HSE06 hybrid DFT run on Al2Li2TeSe3 (C2) finished: atomic volume = 25 Å³ per atom
r2SCAN+rVV10 run on PtMnSe4 (P-1) finished: formation enthalpy = -0.5 eV atom⁻¹
HSE06 hybrid DFT run on HfMoS3Te (P3m1), on the lattice of TiMoS3Te finished: density of states within about 0.2 eV of the Fermi energy = 0.210 states/eV per atom
HSEsol run on Zn2Cd3Te5 (R3m) finished: calculated band gap = 1.6 eV; vs experimental value: Zn0.40Cd0.60Te (alloy, F-43m): band gap = 1.84 eV (film, 4.5 K, exciton photoluminescence plus binding energy)